Computed values

Task: estimate the PET-OMat-S (machine-learned potential) result for Ba2O6TiZr [P4/mmm] (1 + 1 superlattice).
Answer: cell volume per atom 14.2 Å3/atom

Task: estimate the LDA result for a sheet of Sb2Se2Te (two layers, parallel, Se over Te) (remark: doubtful).
Answer: E_vac − E_VBM 4.76 eV

Q: What does PBE+SOC give for a sheet of GeSe (two layers, turned 180°, Ge over a hollow) (remark: doubtful)?
A: The CBM depth below vacuum is 4.25 eV.

Task: estimate the r²SCAN+D3(BJ) result for Al2AsPS4Se4 [P-4] (2 + 2 superlattice) (remark: doubtful: it includes the strain energy of another functional's geometry).
Answer: enthalpy of formation -0.53 eV/atom

Q: What does rVV10 give for MnP-type GePd?
A: The density of states within about 0.4 eV of the Fermi energy is 0.283 states/eV per atom.

Q: What does HSE06@PBE give for a sheet of CdCl2 (two layers, turned 180°, Cl over Cd)?
A: The E_vac − E_VBM is 8.90 eV.

Task: estimate the r2SCAN result for VFe2Al [Fm-3m] (remark: doubtful: it includes the strain energy of another functional's geometry).
Answer: enthalpy of formation -0.28 eV/atom

Task: estimate the LDA result for a sheet of Cr2Se2Te (two layers, parallel, Te over a deeper Se).
Answer: magnetization M 1.19 μB per atom

Task: estimate the PBE result for As2BaPt2Sr [P-3m1] (1 + 1 superlattice) (remark: doubtful: it includes the strain energy of another functional's geometry).
Answer: enthalpy of formation -0.93 eV/atom

Task: estimate the PET-MAD-S 1.6 (machine-learned potential) result for GeSi3Ta4 [Pmmm].
Answer: incompressibility 172 GPa

Q: What does Stillinger-Weber (force field) give for HgS2Zn [P3m1]?
A: The isotropic shear modulus μ (Hill approximation) is 28.10 GPa, the VRH Young's modulus is 76.09 GPa, the C11 is 130.3 GPa, the C12 is 67.37 GPa, the C13 is 63.94 GPa and the C33 is 130.1 GPa.

Q: What does PBE give for AlAsInSb [Pm] (2 + 2 superlattice)?
A: The cell volume per atom is 29.7 Å3/atom.

Task: estimate the MACE-MPA-0 (machine-learned potential) result for Cd3MgS2Se2 [P-42m] (2 + 2 superlattice).
Answer: incompressibility 45 GPa

Task: estimate the revPBE+D3(BJ) result for AsGa2P [Cm].
Answer: theoretical energy gap 1.07 eV
When AsGa2P (alloy, F-43m) is measured, the band gap is 2.0 eV (300 K).

Q: What does r2SCAN give for Al6AuSn [P4/mmm] (1 + 1 superlattice) (remark: doubtful: the k-mesh, or the interpolation on it, may be too coarse)?
A: The density of states within about 0.4 eV of the Fermi energy is 0.406 states/eV per atom.

Q: What does PET-OMat-S (machine-learned potential) give for BiLiTe2 [I41/amd]?
A: The enthalpy of formation is -0.48 eV/atom.

Task: estimate the PBE result for CuGaSSe [I212121] (3 + 3 superlattice).
Answer: average electron effective mass 0.06 m_e

Q: What does r2SCAN give for AlGaSb2 [P3m1] (4 + 4 superlattice)?
A: The calculated density is 4.838 g cm⁻³, the average nearest-neighbour interatomic distance is 2.664 Å, the lattice parameter along the a axis is 4.341 Å, the unit-cell parameter c is 28.63 Å, the average distance from Ga to its 4 nearest neighbors is 2.662 Å and the average distance from Al to its 4 nearest neighbors is 2.671 Å.

Q: What does PBE give for In2Ga2P2SbAs [P3m1] (2 + 2 superlattice)?
A: The theoretical energy gap is 0.00 eV.

Q: What does RPBE give for a sheet of PtSSe (two layers, parallel, S over S) (remark: doubtful)?
A: The E_vac − E_VBM is 4.53 eV.

Q: What does r2SCAN give for Ni2SSe [R3m] (1 + 1 superlattice)?
A: The cell volume per atom is 14.7 Å3/atom.

Q: What does PBE0@PBE give for a sheet of HfSe2 (two layers, turned 180°, Se over Hf)?
A: The theoretical energy gap is 1.86 eV.

Q: What does LDA give for AlGaNP [Pm] (3 + 3 superlattice)?
A: The theoretical energy gap is 0.00 eV.

Q: What does PBEsol give for CdSeTeZn [P3m1] (4 + 4 superlattice)?
A: The enthalpy of formation is -0.46 eV/atom.